Simulation summary

Within r2SCAN, Al2CoSr in Cmcm, No. 63 is found to have an atomic volume of 20.8 Å³ per atom.

Within r2SCAN, CaK2O4Sn in P2/m, No. 10 is found to have an a-axis lattice constant of 5.851 Å, a cell parameter along the b axis of 3.340 Å, a cell parameter along the c axis of 6.437 Å, a ρ_calc of 4.170 g/cm³, a mean nearest-neighbour (NN) spacing of 2.292 Å and a β angle of the conventional unit cell of 107.7 degrees.

CoGaSc2 in P4/mmm, No. 123 was studied in r2SCAN, where its VRH Poisson's ratio equals 0.255, its longitudinal wave velocity of the polycrystalline aggregate equals 5.555 km/s, its polycrystalline transverse sound velocity equals 3.188 km/s and its Debye temperature ΘD from the average sound velocity equals 407.9 K.

Sn2U in Cmmm, No. 65 was studied in PET-OMat-S (machine-learned potential), where its enthalpy of formation equals -0.11 eV/atom.

Within PBEsol, CrCs2F6Li in P-3m1, No. 164 is found to have an atomic volume of 16.7 Å³ per atom.

Al2Co3 in P4/mmm, No. 123 (+1.5% biaxial strain in the (001) plane) was studied in PBEsol+DMFT, where its largest persistent d-electron local moment in the paramagnet equals 1.559 μB and its largest instantaneous d-shell moment m_inst equals 1.860 μB.

Within r2SCAN, Cu2Si2U in I4/mmm, No. 139 is found to have a density of states N(E) averaged over approximately EF ± 0.4 eV of 0.564 states/eV per atom and a largest local spin magnetic moment μ_spin of 2.433 μB. Experimentally, Cu2Si2U (I4/mmm) has an ordered moment of 2 μB (for U, neutron powder diffraction).

Within WC, AsBiTl2 in I-42d, No. 122 is found to have a density of states N(E) averaged over approximately EF ± 0.2 eV of 0.174 states/eV per atom.

Al2AuGeSr in I4mm, No. 107 was studied in PET-OMAD-S (machine-learned potential), where its shear modulus (VRH average) equals 38.08 GPa, its Young's modulus (Voigt–Reuss–Hill average) equals 96.85 GPa, its elastic constant C11 equals 108.0 GPa, its elastic constant C12 equals 48.71 GPa, its elastic constant C13 equals 49.99 GPa and its elastic constant C33 equals 124.4 GPa.

CoIr2PdSi2 in P3m1, No. 156 was studied in HSE06, where its magnetization M equals 0.34 μB per atom.

AgNiPd4Sn2 in Pmmm, No. 47 was studied in LDA, where its density of states N(E) averaged over approximately EF ± 0.2 eV equals 0.472 states/eV per atom.

CoGa2Hf6 in P-62m, No. 189 was studied in r2SCAN, where its atomic volume equals 19.0 Å³ per atom.

Within HSE06, ordered KTa0.75Nb0.25O3 in Im-3m, No. 229 (-1% biaxial strain in the (111) plane) is found to have an atomic volume of 12.5 Å³ per atom.

Within PBEsol, Al3Co3Ni2Ti2 in P4mm, No. 99 (at 8 GPa) is found to have an atomic volume of 11.5 Å³ per atom.

Within PBEsol, AlB5N6 in P3m1 (at 3 GPa) is found to have an a-axis lattice constant of 2.630 Å, a cell parameter along the c axis of 13.12 Å, a ρ_calc of 3.487 g/cm³, a mean nearest-neighbour (NN) spacing of 1.571 Å, a d_min(B–first shell) of 1.523 Å and a maximum distance from B to its first-shell neighbors of 1.609 Å.

NiRhTaZn in I-4m2, No. 119 was studied in r2SCAN, where its ρ_calc equals 12.34 g/cm³, its mean nearest-neighbour (NN) spacing equals 2.659 Å, its a-axis lattice constant equals 3.890 Å, its cell parameter along the c axis equals 7.253 Å and its average Ni-site bond length (12 nearest neighbors) equals 2.690 Å.